Computed values

## Mn2Ag3Al (space group P4mm)
PBEsol+DMFT results
long-time d-shell moment in the paramagnet (maximum over sites): 3.802 μ_B
max. instantaneous d moment: 3.891 μ_B

## C<sub>14</sub>H<sub>8</sub>Fe<sub>2</sub>N<sub>6</sub>O<sub>4</sub>S<sub>4</sub> (space group P-1), at 6 GPa
LDA+U results
maximum spin magnetic moment on a single atom: 3.003 μ_B

## TiIr<sub>2</sub>Ni intermetallic (space group I-4m2), with the lattice vectors of TiCo<sub>2</sub>Ni
GAM results
net magnetization: 0.00 μB per atom

## Y<sub>2</sub>Sn<sub>3</sub> intermetallic (space group Cmcm)
r2SCAN+SOC results
cell volume per atom: 28.3 Å3/atom

## V<sub>2</sub>FeGaN (vanadium iron gallium nitride) (space group P4/mmm)
DFT (PBEsol) results
net magnetization: 0.33 μB per atom

## MgLu2HfO6 (space group R3)
MS0 results
absorption edge at α = 10 μm⁻¹: 5.593 eV
reflectance at 589 nm: 11.68 %
n(589 nm): 2.038
k at 589 nm: 0.000
n(193 nm): 2.649
k at 193 nm: 0.924

## Mn2Fe3Ni5 (space group P4/mmm)
AM05 results
calculated band gap E<sub>g</sub>: 0.00 eV

## LuAgMo<sub>2</sub>O<sub>8</sub> (lutetium silver molybdenum oxide) (space group P-3m1), at 20 GPa
HSE06 hybrid DFT results
calculated minimum direct band gap: 4.155 eV
hole effective mass m<sub>h</sub>* harmonically averaged over directions: 2.961 m0
observed: LuAgMo2O8 (scheelite-type, I41/a) at ambient pressure: band gap 3.08 eV

## rhombohedral S, at 2 GPa
HSE06+D3 results
cell volume per atom: 21.7 Å3/atom
observed: S (R-3) at ambient pressure: volume 24.10 Å³/atom (diffraction)

## LuBiC3N6 (space group R3), +1% biaxial strain in the (0001) plane
HSE06 hybrid DFT results
cell volume per atom: 16.7 Å3/atom

## LuPt<sub>5</sub> intermetallic (space group P6/mmm)
DFT (PBEsol) results
formation energy from the elements: -0.59 eV/atom

## HfFeLaBaO<sub>6</sub> (space group I-4)
DFT (PBEsol) results
remark: not the ground state
absorption edge at α = 10 μm⁻¹: 2.176 eV
reflectance at 589 nm: 24.82 %
n(589 nm): 2.936
k at 589 nm: 0.359
n(193 nm): 2.541
k at 193 nm: 1.193

## TaNb9 (space group P4/mmm)
r2SCAN meta-GGA results
length of lattice vector a: 3.300 Å
cell length c: 16.50 Å
mass density: 9.399 g/cm^3
⟨d<sub>NN</sub>⟩: 2.855 Å
shortest Nb–X distance (X in the first shell): 2.851 Å
d<sub>max</sub> from Nb to its first coordination shell: 2.866 Å

## AuInSb (gold indium antimonide) (space group I4mm)
DFT (PBEsol) results
formation energy from the elements: 0.03 eV/atom

## Mg6Zr3Sc5 (space group Amm2), Amm2 order with 50% unlike pairs
MACE-MPA-0 (machine-learned potential) results
formation energy from the elements: -0.04 eV/atom

## Au2Bi2O2SSe (space group P4mm)
GW (G0W0 from r2SCAN) results
calculated minimum direct band gap: 0.885 eV